First-principles data

As measured, TiC (Fm-3m) at ambient pressure has a volume of 10.13 Å³/atom (diffraction). r²SCAN gives rock salt TiC in Fm-3m, No. 225 (at 4 GPa) a volume per atom of 10.0 Å^3/atom.

SevenNet-0 (machine-learned potential) gives HfTi2Nb2N5 in R3m, No. 160 (-3% uniaxial strain along [11-20]) an energy difference ΔE with respect to the unstrained lattice of 5.370 meV per atom and an applied uniaxial stress (σ > 0 for tension) of -5.299 GPa.

When TiO2 (phase not stated) is measured, the Debye temperature is 760 K (calorimetric, low-temperature limit). When TiO2 (rutile, P42/mnm) is measured, the Poisson's ratio is 0.278, the longitudinal speed of sound is 9.26 km/s (polycrystal, Hill average from single-crystal data) and the transverse speed of sound is 5.04 km/s (isotropic polycrystalline average). rigid-ion Morse (force field) predicts that TiO2 in P3_121, No. 152 has a c44 of 11.75 GPa, a Voigt-Reuss-Hill Poisson ratio ν_VRH of 0.398, a longitudinal sound velocity vl (polycrystalline) of 6.765 km/s, a transverse wave speed cT in a polycrystalline solid of 2.782 km/s and an elastic-constant Debye temperature TD of 350.1 K.

As measured, Rb2O2 (Immm) has a formation enthalpy of -472 kJ/mol (298 K). GGA-PBEsol predicts that RbO in Fm-3m has a formation energy per atom of -0.40 eV per atom.

GW (G0W0@LDA) gives SnSiO4 in Cmmm, No. 65 (+0.5% biaxial strain in the (010) plane) a calculated electronic band gap of 4.12 eV.

PBE+D3 gives zinc blende InP (+1% biaxial strain in the (001) plane, other dimensions held) an energy difference ΔE with respect to the unstrained lattice of 2.166 meV per atom and a direction-averaged in-plane stress σip (positive for tension) of 1.286 GPa.

GGA-PBEsol predicts that RhPt in P4/mmm, No. 123 (-0.8% biaxial strain in the (110) plane) has a DOS within ~0.2 eV of EF of 1.693 states/eV per atom, an energy difference ΔE with respect to the unstrained lattice of 2.240 meV per atom and a direction-averaged in-plane stress σip (positive for tension) of -3.307 GPa.

WC gives CoNi3Si4 in R3, No. 146 (remark: doubtful: it includes the strain energy of another functional's geometry) a formation energy per atom of -0.54 eV per atom.

r²SCAN+rVV10 gives In2Al2As3P in Amm2 (remark: doubtful: it includes the strain energy of another functional's geometry) a relative energy E_rel (reference: Fmm2 ordering) of 2.703 meV per atom.

GGA-PBEsol gives Ga2PAs in Cmm2, No. 35 an average electron effective mass of 0.07 m₀.

vdW-DF2 gives Lu2TaNbO8 in P2, No. 3 an average electron effective mass of 4.26 m₀.

GGA-PBEsol predicts that Ge2STe in R3m, No. 160 (+0.5% biaxial strain in the (10-10) plane) has an energy difference ΔE with respect to the unstrained lattice of 0.192 meV per atom and a direction-averaged in-plane stress σip (positive for tension) of 0.415 GPa.